Computed values

wurtzite GaN (P63mc), (10-10) surface, 5.6 Å film by HSE06@PBE -> calculated band gap 2.9 eV; vs lab value: bulk GaN (P63mc): band gap 3.44 eV (direct)
ordered InTe₀.₅Se₀.₅ (R3m), nanosheet, number of layers: 2 by PW91 -> hole mass (harmonic mean over directions) 1.935 m_e
InGaPSb (P3m1), (112̄0) surface, 6.3-Å-thick slab by DFT (r2SCAN) (remark: doubtful: it includes the strain energy of another functional's geometry) -> surface energy 0.6 J/m2
Ca₉Sn₂GeO₃ (P3̄m1) by DFT (LDA) (remark: doubtful: it includes the strain energy of another functional's geometry) -> energy of mixing from Ca3SnO and Ca3GeO in the Pm-3m structure 2.697 meV/atom
rutile (TiO₂), (110) surface, 9.7-Å-thick slab by DFT (LDA) -> surface energy 1.1 J/m2; vs lab value: TiO2 (rutile, P42/mnm): mean surface energy 2.2 J/m² (surface enthalpy)
YScN₂ (P4/mmm), (110) surface, 7.0-Å-thick slab by DFT (PBE) (remark: doubtful: it includes the strain energy of another functional's geometry) -> surface energy 0.9 J/m2
CsRbSnBr₂I₄ (Cm) by DFT (PBE) -> volume 45 Å³/atom
Pb₂ZrHfO₆ (I4/m) by optB88-vdW -> mean electron mass 0.31 m_e
LiAlO2 (P41212), (001) surface, 7.8 Å film by hybrid DFT (HSE06) -> ionization energy 7.5 eV
GaAlPSb (P3m1), Ge substituting for Ga, 1 in 9 by DFT (PBE) -> lattice constant a 4.143 Å, lattice constant c 6.784 Å, mean distance from the doped site to its 4 nearest neighbours 2.586 Å, change in volume per atom 0.460 %
In₂SbBi (P4mm), neutral bismuth-on-indium antisite, 32 atoms per supercell by vdW-DF-C09 -> density of states within about 0.4 eV of the Fermi level 0.317 states/eV per atom
LaY₃O₆ (Cm), (010) surface, 5.5-Å-thick slab by DFT (PBEsol) -> surface energy 1.4 J/m2
zinc blende ZnS (F4̄3m), (110) surface, 3.8-Å-thick slab by DFT (PBE) -> electron affinity 3.2 eV; vs lab value: electron affinity 3.8 eV ((110) face, photoemission ionisation energy minus band gap)
GeHfSn2Si2N8 (Pm) by PET-OMat-S (machine-learned potential) -> bulk modulus 157 GPa
Pb₃HgSeTe₃ (Amm2), (010) surface, 12.1-Å-thick slab by DFT (PBE) (remark: doubtful: it includes the strain energy of another functional's geometry) -> surface energy 0.3 J/m2
PbSnSSe (R3m), (112̄0) surface, 6.4-Å-thick slab by HSE06@PBE -> calculated band gap 0.8 eV
3R-MoSe₂, nanosheet, number of layers: 2 by DFT (r2SCAN) -> hole mass (harmonic mean over directions) 1.217 m_e
Pd₃Pt₅ (I4/mmm) by PET-OMat-S (machine-learned potential) -> shear modulus (Hill average) 44.14 GPa, Young's modulus (Hill average) 123.9 GPa, highest zone-centre vibration of the computed cell 213.3 cm⁻¹, energy of mixing from Pt and Pd in the Fm-3m structure -44.50 meV/atom, Poisson's ratio (Hill average) 0.404, longitudinal speed of sound in a polycrystal 3.961 km/s
B2 YCu, (110) surface, 12.3-Å-thick slab by DFT (PBE) -> density of states within about 0.2 eV of the Fermi level 0.797 states/eV per atom
GeSb₂Te₄ (R3m) by DFT (LDA) -> volume 29 Å³/atom
SbI₄ (Imma), germanium at the antimony position, 1 out of 6 by PET-MAD-S 1.6 (machine-learned potential) (remark: doubtful: it includes the strain energy of another functional's geometry) -> substitution energy 0.5 eV
InAlSb2 (P3m1) by MACE-MPA-0 (machine-learned potential) -> volume 33 Å³/atom
Cd₅S₂Se₂Te (I4̄m2), (100) surface, 8.6-Å-thick slab by HSEsol -> calculated smallest direct gap 1.925 eV
ScZr₃Si₄ (Imm2), (100) surface, 7.6-Å-thick slab by PET-MAD-S 1.6 (machine-learned potential) -> surface energy 2.3 J/m2
CsICl₂ (R3̄m) by PBE+D3 -> calculated smallest direct gap 2.471 eV
KNaPbN2 (P-4m2) by DFT (r2SCAN) -> density of states within about 0.4 eV of the Fermi level 0.208 states/eV per atom
Fe₂Ni₃ (R3̄m), (101̄1) surface, 4.3-Å-thick slab by EAM (force field) -> surface energy 1.9 J/m2
WMo₂S₆, neutral molybdenum-on-tungsten antisite in a sheet, 36 atoms per supercell by DFT (PBEsol) -> electron affinity 4.2 eV
CdZn3O4 (P3m1), neutral Zn-on-Cd antisite, 32-atom cell, from the pure elements by DFT (r2SCAN) -> defect formation energy -1.1 eV
thortveitite-type Cd₂As₂O₇ (C2/m), (110) surface, 5.6-Å-thick slab by HSE06@PBE -> calculated band gap 3.6 eV
Ti₄CN (C2/m), (100) surface, 13.4-Å-thick slab by DFT (PBE) -> surface energy 2.0 J/m2
In3PSb2 (Imm2), (010) surface, 13.4 Å film by DFT (LDA) (remark: doubtful: it includes the strain energy of another functional's geometry) -> surface energy 0.5 J/m2